Calculated properties

## 1T-VTe2 (P-3m1), +3% uniaxial strain along [0001]
r²SCAN+rVV10 results
average DOS within approximately ±0.2 eV of the Fermi level: 0.622 states/eV per atom
average Fermi velocity: 2.602 10⁵ m/s
spin polarisation of the electronic states near the Fermi level: 70.29 %
largest atomic spin magnetic moment: 1.513 Bohr magnetons

## NbTaO5 (No. 26), -4.5% uniaxial strain along [100]
LDA results
computed minimum direct band gap: 1.807 eV

## β-Si3N4
PBE+rVV10L results
computed bandgap: 4.17 eV
lab value: Si3N4 (amorphous): band gap 5.0 eV (approximate value)

## Ag (No. 166), -3% uniaxial strain along [1-100]
PBEsol results
remark: doubtful
strain energy per atom: 5.773 meV atom⁻¹

## K4OI2 (No. 139), +1% biaxial strain in the (100) plane
PBE results
lattice parameter c: 17.91 Å
crystallographic density D_x: 2.736 g/cm3
mean nearest-neighbour distance: 2.947 Å
shortest I–X distance (X in the first shell): 3.716 Å
maximum first-shell bond length around iodine: 3.800 Å
strain along the (100) plane normal: -0.450 %

## Sc2YN3 (No. 63)
r²SCAN results
remark: without LO-TO splitting
highest optical phonon frequency at Γ: 619 cm-1

## SnGe (No. 216)
LDA results
Voigt–Reuss–Hill shear modulus: 32.15 GPa
VRH Young's modulus: 80.85 GPa
elastic stiffness c11: 86.37 GPa
elastic stiffness c12: 40.19 GPa
elastic stiffness c44: 40.12 GPa

## MoW3Se5Te3 (No. 156), -1.5% biaxial strain in the (0001) plane, other dimensions held
PW91 results
computed bandgap: 0.26 eV

## Pb3Sr4 (No. 220)
PET-OMat-S (machine-learned potential) results
Voigt–Reuss–Hill shear modulus: 5.83 GPa
VRH Young's modulus: 16.23 GPa
elastic stiffness c11: 52.83 GPa
elastic stiffness c12: 11.14 GPa
elastic stiffness c44: 1.52 GPa

## wurtzite ZnS
PET-MAD-S 1.6 (machine-learned potential) results
mean atomic volume: 19.6 Å³/atom
lab value: volume 19.81 Å³/atom (diffraction)

## InBiSe3, atomically thin sheet
PBE results
remark: doubtful: the gap is so narrow that the bands may be crossed or inverted
computed minimum direct band gap: 0.587 eV

## AlGaAs2 (No. 156)
PBEsol results
lattice parameter a: 4.000 Å
lattice parameter c: 6.584 Å
crystallographic density D_x: 4.488 g/cm3
mean nearest-neighbour distance: 2.453 Å

## MnBC (No. 187)
PBEsol results
average DOS within approximately ±0.2 eV of the Fermi level: 0.318 states/eV per atom
average Fermi velocity: 4.666 10⁵ m/s
spin polarisation of the electronic states near the Fermi level: -40.85 %
largest atomic spin magnetic moment: 3.385 Bohr magnetons

## NiCoRuGe6 (No. 156)
MACE-MPA-0 (machine-learned potential) results
E_f: -0.13 eV atom⁻¹

## WMoSe4, sheet, +1.5% uniaxial strain along a shortest lattice vector
PBEsol results
E_vac − E_CBM: 3.75 eV

## FeMnSr2O6 (No. 123), +1.6% biaxial strain in the (100) plane
PBEsol results
mean atomic volume: 11.2 Å³/atom

## Ga3AsSb2 (Imm2)
MACE-MPA-0 (machine-learned potential) results
remark: without LO-TO splitting
highest optical phonon frequency at Γ: 227 cm-1

## AuPF4 (No. 65)
PET-MAD-S 1.6+D3(BJ) (machine-learned potential) results
mean atomic volume: 15.2 Å³/atom

## Zn4CdO5 (No. 119)
PBEsol results
remark: doubtful: the gap is so narrow that the bands may be inverted
hole conductivity effective mass (directional harmonic mean): 0.180 m_e

## TaHfC (No. 160)
SevenNet-0 (machine-learned potential) results
lowest zone-center optical phonon frequency (negative if imaginary): 122.4 cm-1

## rocksalt ScSb
PW91 results
average DOS within approximately ±0.2 eV of the Fermi level: 0.180 states/eV per atom
average Fermi velocity: 6.490 10⁵ m/s

## Ge2Si (No. 156)
rSCAN results
mean atomic volume: 21.9 Å³/atom

## ScCdInO4 (R3m)
r²SCAN results
mean atomic volume: 13.7 Å³/atom

## KYTi2O6 (Amm2), on the lattice of KYHf2O6
LAK results
electron effective mass m*: 3.05 m_e